At the EAM (force field) level, CoAgCu in P3m1 (+3% shear strain between [11-20] and [0001]) shows an energy relative to the unstrained cell of 1.299 meV/atom and a shear stress of 1.011 GPa.
At the GGA-PBEsol level, AlBP2 in P-4m2 (remark: doubtful) shows a mean electronic relative permittivity of 10.29 and a long-wavelength refractive index (mean over directions) of 3.207.
At the GGA-PBE level, PtPd2 in Cmcm shows a calculated band gap of 0.00 eV.
Experimentally, CePd2P2 (I4/mmm) has a saturation moment per atom of 0.386 μB (ThCr2Si2-type tetragonal, single crystal, VSM magnetometry). At the GGA-PBE level, CePd2P2 in I4/mmm shows a net moment of 0.10 μB/atom.
According to MACE-MPA-0 (machine-learned potential), Sr2ZrPbO6 in P4/mmm has a volume of 15.2 Å³/atom.
According to r2SCAN meta-GGA, B2 RhAl in Pm-3m has a density of states within about 0.2 eV of the Fermi level of 0.241 states/eV per atom, a mean Fermi velocity of 6.085 10⁵ m/s, a shear modulus (Hill average) of 106.3 GPa, a Young's modulus (Hill average) of 274.0 GPa, an elastic constant C11 of 330.9 GPa and an elastic constant C12 of 158.6 GPa.
According to GGA-PBEsol, Cd4HgTe5 in R3m (+0.8% biaxial strain in the (0001) plane) has an energy relative to the unstrained cell of 0.850 meV/atom and a mean in-plane stress, positive in tension of 0.576 GPa.
According to MACE-MPA-0 (machine-learned potential), Ta5Nb5Si6 in I-4 (+2.4% biaxial strain in the (001) plane, other dimensions held) has an energy relative to the unstrained cell of 31.13 meV/atom and a mean in-plane stress, positive in tension of 11.94 GPa.
According to GLLB-SC, K2PtC2 in P-3m1 (+1% uniaxial strain along [11-20]) (remark: doubtful) has a hole mass (harmonic mean over directions) of 0.560 m_e.
According to GGA-PBE, AuCdSn2 in P-6m2 (P-6m2 order with 75% unlike pairs) has a density of 8.744 g/cm³, a mean distance to the nearest neighbour of 2.897 Å, a lattice constant a of 4.537 Å and a lattice constant c of 23.30 Å.
According to SevenNet-0 (machine-learned potential), In5AlSb6 in Cm has a bulk modulus of 39 GPa.
According to PBEsol+SOC, HgF2 in Fm-3m (at 2.5 GPa) has a calculated band gap of 0.38 eV.
At the GGA-PBE level, SrPbTi2O6 in Imm2 (+3% uniaxial strain along [001]) shows a longest distance from Pb to its first shell of neighbours of 3.406 Å and a mean transverse strain of -0.328 %.
Measurements on unstrained ZrSi (Pnma) find a volume of 17.41 Å³/atom (diffraction). According to GGA-PBEsol, α-ZrSi (-1.6% biaxial strain in the (001) plane) has a volume of 16.9 Å³/atom.
According to MACE-MPA-0 (machine-learned potential), PbCaO2 in Pmma has a bulk modulus of 47 GPa.
Experiment gives NaOH (P21/m) a volume of 10.98 Å³/atom (diffraction). According to GGA-PBE, orthorhombic NaOH has a volume of 11.2 Å³/atom.
At the r2SCAN+rVV10 level, ScMnCo in Amm2 (+2% biaxial strain in the (100) plane, other dimensions held) shows a net moment of 1.12 μB/atom.
According to GW (G0W0@PBE), Sn3GeTe4 in R3m (-1.2% biaxial strain in the (10-10) plane) (remark: doubtful: the gap is so narrow that the bands may be crossed or inverted) has a calculated band gap of 0.02 eV.
According to DFT-LDA, Cd6Se5Te in Cm (-1.6% biaxial strain in the (100) plane) (remark: doubtful: the gap is so narrow that the bands may be inverted) has a hole mass (harmonic mean over directions) of 0.113 m_e.
At the MACE-MPA-0 (machine-learned potential) level, Pb3HfTi2O9 in P4mm shows a bulk modulus of 69 GPa.
According to GGA-PBEsol, In3Al2P5 in I-4m2 (+2% biaxial strain in the (001) plane, other dimensions held) has a hole mass (harmonic mean over directions) of 0.215 m_e, an energy relative to the unstrained cell of 9.129 meV/atom and a mean in-plane stress, positive in tension of 3.039 GPa.
At the GGA-PBEsol level, InGaAl2O6 in Cm (-1% biaxial strain in the (010) plane) shows an energy relative to the unstrained cell of 2.193 meV/atom and a mean in-plane stress, positive in tension of -3.230 GPa.
According to GGA-PBEsol, Fe2PtNi in P4mm (+2% uniaxial strain along [001]) has a calculated band gap of 0.00 eV.
At the rigid-ion Morse (force field) level, CuAlTi2O6 in R3 (-1.2% biaxial strain in the (0001) plane) shows a volume of 9.3 Å³/atom.